Calculated properties

At the r2SCAN meta-GGA level, Mg$_{3}$O$_{8}$P$_{2}$ (R$\bar{3}$m) shows a net moment of 0.00 μB/atom. According to r2SCAN meta-GGA, Pt$_{8}$RbYb (P6/mmm) has a density of 13.43 g/cm³, a cohesive energy of 5.04 eV/atom and a states at Fermi level of 1.05 per eV per atom. According to DFT (PBE), GdO$_{4}$Sc$_{2}$ (Cmcm) has a density of 6.01 g/cm³, an energy above competing phases of 26 meV/atom, a cohesive energy of 6.82 eV/atom and a states at Fermi level of 0.41 per eV per atom. According to r2SCAN+U+rVV10, Fe2O3 (Cmc21) has a net moment of 0.00 μB/atom. In experiments on Fe2O3 (γ, spinel, Fd-3m), the saturation moment per atom is 0.46 μB. According to r2SCAN+U, F$_{5}$MnRb (P4/m) has a largest atomic moment of 2.44 μB, a magnetisation of 0.00 T and a lead of parallel spins over the best other order of -8 meV per magnetic atom. At the r2SCAN meta-GGA level, MoTi (Cmmm) shows an energy of formation of -0.09 eV/atom. At the r2SCAN+U level, Ag$_{3}$MnO$_{8}$V$_{2}$ (C2/m) shows a largest atomic moment of 3.38 μB, a magnetisation of 0.00 T and a lead of parallel spins over the best other order of -2 meV per magnetic atom. At the DFT (PBE) level, BMn (Cmcm) shows a density of 6.57 g/cm³, an energy above competing phases of 6 meV/atom, a cohesive energy of 5.56 eV/atom and a states at Fermi level of 0.49 per eV per atom. In experiments on BMn (orthorhombic, Pnma), the density is 6.45 g/cm³. According to r2SCAN meta-GGA, HfSnS3 (Pnma) has a net moment of 0.00 μB/atom. According to r2SCAN+rVV10 with independent particles and HSE06's gap, ClIPb (P4/nmm) (gap: HSE06, wavelength: 589, thickness: 500) has an electronic permittivity by independent particles of 6.42. According to r2SCAN+rVV10, Cl$_{4}$O$_{2}$OsTl$_{2}$ (I4/mmm) has a density of 6.12 g/cm³, an energy above competing phases of 49 meV/atom and a cohesive energy of 3.73 eV/atom. At the r2SCAN+U level, Co2SiO4 (Pmn21) shows an energy of formation of -2.06 eV/atom. Experimentally, Co2SiO4 (Pnma) has a formation enthalpy of -353 kcal/mol (single crystal, 298 K). At the r2SCAN+U level, MnFeF6 (P-3) shows an energy of formation of -2.69 eV/atom. According to r2SCAN meta-GGA, As$_{2}$CaCu$_{2}$Mg (R$\bar{3}$m) has an energy of formation of -0.69 eV/atom. According to r2SCAN meta-GGA, Cr$_{2}$F$_{6}$V (P2$_{1}$/c) has a largest atomic moment of 3.11 μB, a magnetisation of 1.13 T and a lead of parallel spins over the best other order of 2 meV per magnetic atom. According to r2SCAN meta-GGA, Cu$_{2}$P$_{4}$Zn$_{3}$Zr (P2/m) has a volume of 16.7 Å³/atom. According to r2SCAN+rVV10, BaPbSe$_{4}$Tl$_{2}$ (I222) has a net moment of 0.00 μB/atom. At the r2SCAN meta-GGA level, Li$_{2}$PtSb (F$\bar{4}$3m) shows a shear modulus of 34 GPa and a Young's modulus of 90 GPa. According to r2SCAN+rVV10, Fe$_{2}$RbSe$_{3}$ (Cmcm) has a volume of 25.9 Å³/atom. At the DFT (PBE) level, Ta3N4 (I-43d) shows a computed band gap of 0.00 eV. According to r2SCAN meta-GGA, Ni3Sb2S2 (C2/m) has a volume of 17.4 Å³/atom. According to r2SCAN meta-GGA, O$_{6}$OsScSr$_{2}$ (C2/m) has a density of 6.59 g/cm³, an energy above competing phases of -100 meV/atom and a cohesive energy of 6.07 eV/atom. According to r2SCAN meta-GGA, Sc3Zr3N2S4 (P-6m2) has a bulk modulus of 150 GPa. At the r2SCAN+rVV10 level, B2O3 (C2) shows a volume of 9.8 Å³/atom. As measured, B2O3 (P3121) has a volume of 9.05 Å³/atom (diffraction). At the r2SCAN meta-GGA level, B$_{4}$CrV (P6/mmm) (no spin) shows a density of 5.35 g/cm³, a cohesive energy of 5.99 eV/atom and a states at Fermi level of 0.464 per eV per atom. At the r2SCAN meta-GGA level, LiAlSi2O6 (C2/c) shows a volume of 9.7 Å³/atom. As measured, it has a volume of 9.71 Å³/atom (54 K, diffraction). According to r2SCAN meta-GGA, CuN$_{5}$Nb$_{4}$ (P$\bar{6}$m2) (no spin) has a bulk modulus of 274 GPa. According to HSE06 hybrid DFT, GeKPrSe$_{4}$ (P2$_{1}$) (remark: 4f levels left out) has a computed least direct gap of 2.64 eV. According to r2SCAN meta-GGA, BeF2 (Fd-3m) has a shear modulus of 31 GPa and a Young's modulus of 81 GPa. According to r2SCAN meta-GGA, Co$_{2}$InSc$_{6}$ (Immm) has a largest atomic moment of 0.79 μB, a magnetisation of 0.01 T, a size of the spin polarisation at Fermi level of 4 % and a lead of parallel spins over the best other order of 4 meV per magnetic atom. According to PBEsol+DMFT at 600 K, paramagnetic, Ba$_{4}$CoO$_{5}$ (P4/nmm) (double counting: following, kelvin: 600) has a paramagnet's gap by DMFT of 1.9 eV, a paramagnet's largest lasting local moment along one axis by DMFT of 2.9 μB and a largest instantaneous local moment along one axis by DMFT of 2.90 μB. According to r2SCAN+rVV10, CuF$_{4}$K (C2/c) has an energy of formation of -2.23 eV/atom.